Computed values

formula & space group & case & method & remark & result & experimental value \\
\hline
VFe$_3$ & Pm$\bar{3}$m & +1% strain along [111], no Poisson relaxation & CHGNet 0.3.0 (machine-learned potential) & - & E$_{strained}$ − E$_{unstrained}$ 0.971 meV atom⁻¹; longitudinal stress in uniaxial tension (+) or compression (−) 2.251 GPa & - \\
BeZn$_2$CdTe$_4$ & P$\bar{4}$2m & - & HSEsol & - & calculated direct gap E$_g$,dir 2.175 eV & - \\
InGaAl4P2Sb4 & Cm & - & PBEsol+D3(BJ) & doubtful: it includes the strain energy of another functional's geometry & mixing enthalpy with respect to Imm2 GaAl$_2$PSb$_2$ and Imm2 InAl$_2$PSb$_2$ 0.989 meV atom⁻¹ & - \\
BaSrCu$_2$As$_2$ & P$\bar{3}$m1 & - & MACE-MPA-0 (machine-learned potential) & - & bulk modulus B$_0$ 50 GPa & - \\
AuAlS2 & R-3m & - & DFT-PBEsol & - & formation energy from the elements -0.74 eV/atom & - \\
Sc5SbBi4 & Immm & - & hybrid DFT (HSE06) & - & electronic density of states near the Fermi level (within about 0.2 eV) 0.121 states/eV per atom & - \\
Cs$_3$Rb$_3$H$_3$BrCl$_2$ & Cm & - & DFT-PBEsol & - & electron effective mass 0.49 m_0 & - \\
Pt$_3$Sn$_2$Pb & R32 & - & DFT (r2SCAN) & - & calculated density 13.61 g/cm³; average nearest-neighbour interatomic distance 2.734 angstrom; unit-cell edge length a 7.270 angstrom; cell parameter along the c axis 16.47 angstrom; average bond length from Sn to its 6 closest atoms 2.762 angstrom; average bond length from Pb to its 6 closest atoms 2.834 angstrom & - \\
brownmillerite barium indium oxide & - & uniaxial [100] strain of +2.4% & r2SCAN+D4 & - & calculated E$_{gap}$ 1.32 eV & Ba2In2O5 (Ima2): optical gap = 2.94 eV (at an unstated temperature, by diffuse reflectance spectroscopy, on a polycrystal) \\
ZnHfN$_2$ & I4$_1$/amd & - & DFT (r2SCAN) & - & directionally averaged hole effective mass (harmonic mean) 0.572 m_0; energy difference ΔE with respect to the P3m1 phase 60.99 meV atom⁻¹ & - \\
MgTi$_2$W & P4/mmm & - & N12 & - & Debye temperature derived from elastic moduli 314.9 K & - \\
K2AgIrCl6 & P-3m1 & +1% uniaxial strain along [1-100] & MACE-MPA-0 (machine-learned potential) & - & E$_{strained}$ − E$_{unstrained}$ 0.156 meV atom⁻¹; longitudinal stress in uniaxial tension (+) or compression (−) 0.176 GPa & - \\
BaSr$_2$CaO$_4$ & Cmmm & (001) biaxial strain, ε = -2.4% & rigid-ion Morse (force field) & - & E$_{strained}$ − E$_{unstrained}$ 9.261 meV atom⁻¹; average in-plane stress (σ$_{xx}$ + σ$_{yy}$)/2 (tensile > 0) -3.776 GPa & - \\
Cd$_4$SnGeO$_8$ & C2/m & (010) biaxial strain, ε = +1% & hybrid DFT (HSE06) & - & calculated E$_{gap}$ 1.83 eV & - \\
ScHfCo$_4$ & F$\bar{4}$3m & - & DFT-PBEsol & - & average volume per atom 12.8 Å3/atom & - \\
ScSnTe & P4/nmm & - & DFT-PBEsol & - & c$_{33}$ 118.1 GPa; c$_{44}$ 27.31 GPa; VRH Poisson's ratio 0.257; isotropic aggregate V$_P$ 4.254 km s⁻¹; transverse sound velocity v$_t$ of the polycrystalline aggregate 2.434 km s⁻¹; Debye temperature derived from elastic moduli 278.4 K & - \\
Ba2HFCl2 & P-4m2 & on the lattice of Sr2HFCl2 & TPSS & - & calculated direct gap E$_g$,dir 3.841 eV & - \\
AgRhSe2 & R3m & - & DFT (r2SCAN) & doubtful & directionally averaged hole effective mass (harmonic mean) 0.580 m_0 & - \\
Zn$_2$PbO$_4$ & Cmmm & - & DFT-PBEsol & - & formation energy from the elements -1.21 eV/atom & - \\
Ag3AuInSn & P3m1 & - & N12 & - & electronic density of states near the Fermi level (within about 0.2 eV) 0.342 states/eV per atom & - \\
Au$_3$TaS$_4$ & P$\bar{4}$3m & - & DFT (r2SCAN) & - & bulk modulus B$_0$ 37 GPa & - \\
chalcopyrite magnesium germanium diphosphide & - & (100) biaxial strain, ε = -1% & SevenNet-0 (machine-learned potential) & - & E$_{strained}$ − E$_{unstrained}$ 0.949 meV atom⁻¹; average in-plane stress (σ$_{xx}$ + σ$_{yy}$)/2 (tensile > 0) -0.676 GPa & - \\
ZnSiSe$_3$ & R$\bar{3}$ & - & HSE06+D3(BJ) & - & formation energy from the elements -0.48 eV/atom & - \\
Cd6SeS3Te2 & C2 & +3.6% shear strain between [100] and [010] & DFT (r2SCAN) & - & lowest q = 0 optical phonon frequency ν$_{opt}$ (minus sign if imaginary) 36.88 1/cm & - \\